Computed values

hexagonal TiB₂, shear strain of +2.25% between the [0001] and [1-100] directions by DFT (PBEsol) -> frequency of the lowest Γ-point optical mode (negative values denote imaginary frequencies) 503.7 cm-1
NbW (Cmmm) by WC -> formation enthalpy -0.05 eV per atom
ordered TaAs₁.₅P₀.₅ (Cm), -1% strain applied along the [001] axis by DFT (PBEsol) -> a-axis lattice constant 9.201 Å, unit-cell parameter b 3.338 Å, cell parameter along the c axis 7.620 Å, density 10.02 g/cm^3, average nearest-neighbor distance 2.558 Å, shortest As–neighbor distance in the first coordination shell 2.407 Å
TaMnC (I-4m2) by DFT (PBE) (remark: not the ground state) -> average DOS within approximately ±0.2 eV of the Fermi level 0.553 states/eV per atom, electron spin polarization in an energy window around E_F -35.15 %, largest local spin magnetic moment μ_spin 2.055 μ_B
ordered In₀.₅Al₀.₂₅Ga₀.₂₅As₀.₂₅Sb₀.₇₅ (Amm2) by DFT (PBEsol) -> a-axis lattice constant 4.389 Å, unit-cell parameter b 8.828 Å, cell parameter along the c axis 12.46 Å, density 5.275 g/cm^3, average nearest-neighbor distance 2.631 Å, shortest In–neighbor distance in the first coordination shell 2.658 Å
FeIn2S4 (Fd-3m) by PET-OMat-S (machine-learned potential) -> bulk modulus B_0 69 GPa
BaSb₂O₆ (P-31m), (0001) plane strained biaxially by +0.8% by SevenNet-0 (machine-learned potential) -> average volume per atom 16.5 Å3/atom; vs experimental value: unstrained BaSb2O6 (P-31m): volume 15.59 Å³/atom (294 K, diffraction)
Ba2NbSnO6 (P4/mmm) by MACE-MPA-0 (machine-learned potential) -> frequency of the lowest Γ-point optical mode (negative values denote imaginary frequencies) 48.88 cm-1
SnAl₂ (Immm), (010) plane strained biaxially by +1.6% by DFT (PBE) (remark: doubtful) -> strain energy 3.099 meV/atom
RuNiAl₃ (I4mm), (110) plane strained biaxially by +1% by DFT (PBE) -> lattice strain Δd/d_0 of the (110) planes -0.634 %
tetragonal PbTiO₃ (P4mm), (110) plane strained biaxially by -1% by DFT (PBE) (remark: doubtful: it relaxed to a cell whose proportions differ from the given one's by over 8%) -> m_h* (harmonic average over directions) 0.538 m₀, strain energy 1.488 meV/atom, average of the two in-plane principal stresses (tension taken as positive) -1.710 GPa
Ru2PS2Br (P21), +2.25% biaxial strain in the (001) plane, other dimensions held by DFT-LDA -> average of the two in-plane principal stresses (tension taken as positive) 8.515 GPa